[PBE] GeZnO2 (P3m1) (remark: doubtful): atomic volume = 15.9 Å3/atom
[PBE] C54 TiSi₂, +1.5% uniaxial strain along [100]: atomic volume = 14.4 Å3/atom; vs observed: unstrained TiSi2 (Fddd): volume 14.14 Å³/atom (diffraction)
[LAK] cubic Nb (Im-3m, no. 229): atomic volume = 19.3 Å3/atom; vs observed: volume 17.98 Å³/atom (diffraction)
[PBE+D4] β-GaSe (P63/mmc): atomic volume = 24.2 Å3/atom; vs observed: volume 24.24 Å³/atom (diffraction)